Task: estimate the r²SCAN result for Ag9Mg3Ca2 (C222).
Answer: net moment 0.00 μB/atom

Task: estimate the HSE06 result for Ga2BaAs2 (P2_1/c).
Answer: theoretical least direct gap 1.85 eV and theoretical band gap with spin-orbit coupling 1.72 eV

Q: What does r²SCAN give for HfCa2O4 (Pbam)?
A: The electronic permittivity by r2SCAN is 3.74.

Q: What does r²SCAN give for Ti12AlSi3C8 (P63/mmc)?
A: The bulk modulus is 186 GPa.

Task: estimate the optB86b-vdW result for IrSr3 (Cmcm).
Answer: barrier to sliding 12.91 meV/Å² and barrier to sliding, at the harder gap if there are two 12.91 meV/Å²

Q: What does r²SCAN give for a (201)-oriented surface of Sc7LuLa8O24 (P-1)?
A: The ionization energy is 5.93 eV.

Task: estimate the r²SCAN result for NbTaSe3 (P2_1/m).
Answer: density 8.24 g/cm³, energy above competing phases 24 meV/atom, cohesive energy 5.33 eV/atom and states at Fermi level 0.32 per eV per atom

Q: What does B3LYP give for Pb7Ti16O48C (C2/m)?
A: The net moment is 0.00 μB/atom.

Task: estimate the the study of a defect (r2SCAN, against HSE06's band edges) result for Sc in an interstitial position in Sn3BaO4 (P-62c).
Answer: defect's formation energy in mid-gap, under the growth that favours it 4.68 eV and interstitial's formation energy in mid-gap, from its element -0.76 eV

Task: estimate the r2SCAN+rVV10 result for a (01-12)-oriented surface of InF3 (indium fluoride) (R-3c).
Answer: surface energy 0.91 J/m2

Q: What does PBEsol give for the (041) surface of La2Pd4Al3 (Cmce)?
A: The work function is 3.53 eV.

Q: What does a hybrid's calculation of manganese's light (HSE06 ΔSCF on r2SCAN+U's structure, scaled to measurement) give for ZnMg3O4 (P-43m)?
A: The energy of Mn²⁺'s emission is 2.319 eV.

Task: estimate the the study of doping limits (r2SCAN, against HSE06's band edges) result for Ta2Sr3O8 (C2/c).
Answer: p-type doping limit above the valence-band top 1.76 eV

Task: estimate the r²SCAN result for a (110)-oriented surface of antiperovskite AlCe3N.
Answer: work function 2.38 eV

Q: What does HSE06+MBD-FI (on r2SCAN+D4's structures) give for AsPO4 (Pnma) (scheme: MBD-FI, parts: layers)?
A: The exfoliation energy in HSE06+MBD-FI is 47.2 meV/Å².

Task: estimate the G0W0 with spin-orbit coupling result for HgAg2SiTeSe3 (Cm).
Answer: theoretical band gap 0.86 eV

Q: What does r²SCAN give for a neutral Pd vacancy in LaHfPd6 (P4/mmm)?
A: The change of the net moment by a vacancy is 0.00 μB.

Q: What does B3LYP give for Al8InAg16B7S32 (I-4)?
A: The volume is 20.1 Å³/atom.

Task: estimate the PBEsol result for tetragonal FeZr2.
Answer: theoretical band gap 0.00 eV
When it is measured, the band gap is 0 eV (a metal, no gap).

Task: estimate the r²SCAN result for SmNiO3 (Pnma).
Answer: energy of formation -2.49 eV/atom

Q: What does r²SCAN give for a (001)-oriented surface of In4Pd17Se4 (I4/m) (slab: large)?
A: The adsorption energy of CO by r2SCAN is -1.54 eV.

Task: estimate the HSE06 result for Al15TlAs16S48 (Cm).
Answer: theoretical band gap 1.74 eV

Q: What does r²SCAN give for the (301) surface of Pr2HoSi2 (P4/mbm)?
A: The work function is 3.10 eV.

Task: estimate the r²SCAN result for a neutral N monovacancy in AlHf2N MAX phase (nitrogen-rich environment).
Answer: defect formation energy 4.69 eV